Ga2Al6As5Sb3 in Cm, neutral Sb vacancy (site 1 of 3), 48-atom cell | TM | largest on-site spin moment: 0.049 μ_B
NbAlSr2O6 in I4/m, #87, neutral vacant Sr site, 40-atom cell, μi = μi(pure element) | rMS-RPBEl (remark: doubtful: it includes the strain energy of another functional's geometry) | E_f: 8.08 eV
SnPb4S5 in C2/m, #12, (010) surface plane, 8.3 Å thick | HSE06 | calculated band gap: 1.75 eV; vs measured: bulk Pb0.8Sn0.2S (alloy, Pnma): band gap = 1.22 eV (295 K, diffuse reflectance)
ZnAuPd2 in Fm-3m, #225, (110) surface plane, 11.0 Å thick | PBEsol | density of states N(E) averaged over approximately EF ± 0.2 eV: 0.271 states/eV per atom
NbRh2Zn in I4/mmm, (100) surface, 8.1 Å film | PBEsol | calculated band gap: 0.00 eV
ordered Ba0.0625Sr0.9375 in P4/mmm, #123, neutral vacant Sr site (site 5 of 7), 32-atom host supercell, Sr-rich regime | r2SCAN+D3(BJ)-ATM+SOC (remark: doubtful: it includes the strain energy of another functional's geometry) | E_f: 1.24 eV
ordered In0.4Ga0.4Al0.2As in I-4m2, #119, (100) surface plane, 6.2 Å thick | HSE12s+SOC | calculated direct gap Eg,dir: 1.190 eV
tetragonal AlPt3 in P4/mbm, #127 | AM05 | density of states N(E) averaged over approximately EF ± 0.4 eV: 0.545 states/eV per atom
ordered TaW0.2Mo0.8 in P4/mmm, #123 | PBEsol | lowest optical phonon frequency at Γ (imaginary shown as negative): 44.10 cm^-1
Al4GaN2As3 in R3m, #160 | PET-OMAD-S (machine-learned potential) (remark: without LO-TO splitting) | highest optical phonon frequency at Γ: 701 cm^-1
W3V2Nb2 in Cm, #8 | r2SCAN | density of states N(E) averaged over approximately EF ± 0.4 eV: 0.874 states/eV per atom
Mg7Au in Fm-3m, Ca substituting for Mg (next to 12 Mg), 1 in 56 | r2SCAN | cell length a: 8.755 angstrom | ⟨d⟩ from the doped site to its 12 NNs: 3.175 angstrom | change in average atomic volume: 1.354 %
Al2CuNi3 in Cmmm, #65 | HSE06 (remark: doubtful: it includes the strain energy of another functional's geometry) | heat of formation: -0.43 eV/atom
Al2MgSe4, two-dimensional structure | HSE06 | E_vac − E_CBM: 3.29 eV
ordered Ru2Si0.75Ge2.25 in P1, #1 | PET-MAD-S 1.6 (machine-learned potential) | volume per atom: 14.9 Å^3/atom
Zn2La3Sr in P4/mmm, #123, (101) surface plane, 7.2 Å thick | r2SCAN | mean distance to the closest neighbouring atom: 3.165 angstrom | film thickness measured between the outermost atomic centers: 5.671 angstrom | shortest interatomic distance: 3.045 angstrom
Zr6C5 in C2/m, #12, (110) surface plane, 14.2 Å thick | mBEEF (remark: doubtful: it includes the strain energy of another functional's geometry) | surface energy per unit area: 2.32 J/m2
Cu2ScYO2Te2 in P4mm, #99 | PBEsol | average electron effective mass: 1.19 m₀
Ga2Ru3Mg3B in P-62m, #189, neutral antisite B on the Ru sublattice, 27-atom cell, μi = μi(pure element) | r2SCAN | E_f: 1.29 eV
MgSr4Ba5 in P4/mmm, #123, (110) surface plane, 9.2 Å thick | r2SCAN (remark: doubtful) | density of states N(E) averaged over approximately EF ± 0.2 eV: 1.421 states/eV per atom
SrRuP in P4/nmm, (100) surface, 4.0 Å film | HSE06 (remark: doubtful: it includes the strain energy of another functional's geometry) | surface energy per unit area: 1.20 J/m2
In5NiRh4 in P4/mmm, #123, (101) surface plane, 9.2 Å thick | r2SCAN | density of states N(E) averaged over approximately EF ± 0.2 eV: 0.600 states/eV per atom
BiSc2SbO8 in Cmmm, #65 | HSE06 | heat of formation: -2.20 eV/atom
CuPt4Nb5 in P4/mmm, #123 | MS-B86bl | density of states N(E) averaged over approximately EF ± 0.4 eV: 0.703 states/eV per atom
SnPtCa in P-62m, #189 | HSE06 | calculated band gap: 0.00 eV
RbH2OF in Pnma, #62, (010) surface plane, 6.2 Å thick | HSE06 | E_vac − E_CBM: 0.96 eV
Sc4AgAl3 in Pmmm | OFR2 | density of states N(E) averaged over approximately EF ± 0.4 eV: 0.665 states/eV per atom
ordered In0.125Al0.875P0.625As0.375 in Cm, #8, neutral vacant Al site (site 7 of 7), 32-atom cell, μi = μi(pure element) | r2SCAN (remark: doubtful: the cell, or its vacuum, may be too small for this result) | E_f: 4.10 eV
SnGe8Si3 in P3m1, #156, Ge-site P (site 1 of 8), sublattice concentration 1/32 | LDA (remark: doubtful) | total spin moment per cell: 0.000 μ_B | largest on-site spin moment: 0.000 μ_B
SrSnO3 in Imma, Ag substituting for Sn, 12.5% Ag | r2SCAN0 | calculated energy gap between occupied and unoccupied states: 2.317 eV | total spin moment per cell: 1 μ_B | largest on-site spin moment: 0.368 μ_B
MgB4 in Pnma, Br substituting for B (5-fold site), 1 in 32 | HSE06 | calculated widest DOS gap near the Fermi level EF: 1.030 eV | calculated energy gap between occupied and unoccupied states: 1.030 eV
MnHf2B2 in P4/mbm, #127 | PBEsol | density of states N(E) averaged over approximately EF ± 0.4 eV: 0.431 states/eV per atom